GGA-PBE run on MnPtNi6 (Fm-3m, no. 225) (remark: doubtful) finished: DOS spin polarization near E_F = -46.81 %
rigid-ion Morse (force field) run on ordered Sn0.5Si0.5O2 (Cmmm, no. 65), under biaxial strain of -4.5% in the (100) plane, other dimensions fixed finished: strain energy E_s = 82.39 meV per atom, average in-plane stress (tensile positive) = -32.62 GPa
vdW-DF-cx run on BZrN2Cl (I-4m2, no. 119) finished: formation energy per atom = -1.45 eV/atom
MACE-MPA-0 (machine-learned potential) run on SnCd3Hf4O12 (Im-3, no. 204) finished: formation energy per atom = -2.68 eV/atom
GFN1-xTB (tight binding) run on GeSi2 (C2/m, no. 12), (001) biaxial strain, ε = +3% finished: strain energy E_s = 16.77 meV per atom, average in-plane stress (tensile positive) = 3.776 GPa
PET-OMat-S (machine-learned potential) run on cotunnite (PbCl2), under biaxial strain of +4.5% in the (001) plane, other dimensions fixed finished: strain energy E_s = 16.45 meV per atom, average in-plane stress (tensile positive) = 1.837 GPa
GGA-PBE run on TaMoSe4, 2D sheet, +3% in-plane uniaxial strain perpendicular to the shortest lattice vector, other dimensions fixed (remark: without LO-TO splitting) finished: maximum zone-center phonon frequency (no LO-TO splitting) = 292 cm^-1
PBEsol+D3(BJ) run on zinc-blende GaSb (F-43m) (remark: without LO-TO splitting) finished: maximum zone-center phonon frequency (no LO-TO splitting) = 233 cm^-1 [measured: highest zone-centre phonon 226 cm⁻¹ (by Raman scattering, on a bulk sample)]
rev-vdW-DF2 run on Cr2SbP2 (P63/mmc, no. 194) finished: unit cell dimension a = 3.093 Å, unit-cell parameter c = 17.90 Å, density = 6.445 g/cm^3, average nearest-neighbor distance = 2.385 Å
r²SCAN run on ordered Ga0.5Al0.5P0.25As0.75 (P-4m2, no. 115), (001) biaxial strain, ε = +0.5% finished: static dielectric constant κ = 11.5
GGA-PBE run on GeSiCSn (R3m, no. 160) (remark: doubtful: it includes the strain energy of another functional's geometry) finished: formation energy per atom = 0.49 eV/atom
DFT-LDA run on wurtzite MgTe, (0001) biaxial strain, ε = -1% finished: calculated lowest direct bandgap = 2.423 eV [measured: unstrained MgTe (β, wurtzite, P63mc): band gap 3.49 eV (direct)]
r2SCANh run on rutile GeO2 (P42/mnm) finished: calculated bandgap = 3.29 eV [measured: band gap 4.68 eV (rutile, 10 K, optical absorption)]
DFT-LDA run on ScGe2BiSe5 (P3m1, no. 156) (remark: doubtful: it includes the strain energy of another functional's geometry) finished: formation energy per atom = -0.61 eV/atom
r²SCAN run on cubic SrVO3 (Pm-3m), no spin (remark: doubtful) finished: relative energy vs. FM start = 71.13 meV per V atom
GGA-PBEsol run on NbMoN2 (P-3m1, no. 164) finished: lowest optical phonon frequency at Γ (imaginary shown as negative) = 198.3 cm^-1
MACE-MPA-0 (machine-learned potential) run on Cu2ScAlO4 (P-6m2, no. 187), (11-20) biaxial strain, ε = +1.5% finished: strain energy E_s = 4.977 meV per atom, average in-plane stress (tensile positive) = 4.429 GPa
DFT-LDA run on Rb2PbPBr (Cmmm, no. 65) finished: lowest optical phonon frequency at Γ (imaginary shown as negative) = 15.28 cm^-1
GGA-PBE run on SnSeTe, 2D sheet finished: electronic density of states near the Fermi level (within about 0.2 eV) = 0.394 states/eV per atom
GGA-PBE run on BiFe2AlO6 (R3, no. 146) finished: unit cell dimension a = 5.267 Å, unit-cell parameter c = 14.13 Å, density = 6.508 g/cm^3, average nearest-neighbor distance = 1.991 Å, smallest first-neighbour distance of iron = 1.945 Å, first-shell Fe bond distance (max.) = 2.211 Å
SevenNet-0 (machine-learned potential) run on CsGeI2Br (Pmmm, no. 47), (001) biaxial strain, ε = +1.6% finished: strain energy E_s = 2.160 meV per atom, average in-plane stress (tensile positive) = 0.520 GPa
MACE-MPA-0 (machine-learned potential) run on NbCrPb (P-62m, no. 189) (remark: doubtful: it relaxed to a cell whose proportions differ from the given one's by over 8%) finished: formation energy per atom = 0.54 eV/atom
B3LYP run on BiSb3Se3Te3 (R3m, no. 160), +1.6% strain along the [100] axis, no transverse cell relaxation finished: calculated bandgap = 0.93 eV
GGA-PBE run on Tm5Ni2Sb (I4/mcm, no. 140) finished: cell volume per atom = 23.3 Å3/atom
MACE-MPA-0 (machine-learned potential) run on PtPd2IrSi4 (Pm, no. 6) finished: lowest optical phonon frequency at Γ (imaginary shown as negative) = 65.31 cm^-1
GGA-PBE run on ordered Ge1.5Sn1.5N4 (Pm, no. 6) finished: CBM effective mass = 0.14 m0
PET-OMAD-S (machine-learned potential) run on Zr2RuNb2N5 (R3m) finished: VRH shear modulus G = 119.5 GPa, VRH Young's modulus = 310.5 GPa, C11 = 450.1 GPa, C12 = 175.2 GPa, C13 = 199.5 GPa, C33 = 306.4 GPa
GGA-PBE run on zeta-Mn2N, uniaxially strained by +1.2% along [001] finished: electronic density of states near the Fermi level (within about 0.4 eV) = 0.761 states/eV per atom, DOS spin polarization near E_F = 3.77 %, largest single-site spin moment (m_max) = 1.895 Bohr magnetons, strain energy E_s = 0.954 meV per atom, axial stress under uniaxial loading (tensile positive) = 2.845 GPa [measured: unstrained Mn2N (orthorhombic, Pbcn): ordered moment 1.6 μB (for Mn, 120 K)]
PET-OMat-S (machine-learned potential) run on InGaAlSb3 (P1, no. 1), ordered, space group Cm, 71% unlike pairs finished: cell volume per atom = 32.1 Å3/atom
PET-OMat-S (machine-learned potential) run on Ge2SiN4 (Cc, no. 9), (001) biaxial strain, ε = -1.5% finished: cell volume per atom = 10.8 Å3/atom
r²SCAN run on TaWMo2Se8 (Pmm2, no. 25) finished: electronic density of states near the Fermi level (within about 0.4 eV) = 0.226 states/eV per atom
GGA-PBE run on InBNSb (P3m1, no. 156), (11-20) biaxial strain, ε = -0.75% finished: cell volume per atom = 17.5 Å3/atom